rVV10 run on PdPtSe4O10 (P-1) finished: average volume per atom = 14.8 Å³/atom
PBE+D3(BJ) run on trigonal Te (P3121), +1.5% biaxial strain in the (0001) plane finished: average volume per atom = 32.3 Å³/atom; vs expt.: unstrained Te (P3121): volume = 33.94 Å³/atom (diffraction)
MACE-MPA-0 (machine-learned potential) run on SrCaRu2O6 (I-42m) finished: average volume per atom = 12.2 Å³/atom
GGA-PBEsol run on CoPd (P-6m2), under uniaxial strain of -2.4% in the [11-20] direction finished: average volume per atom = 12.6 Å³/atom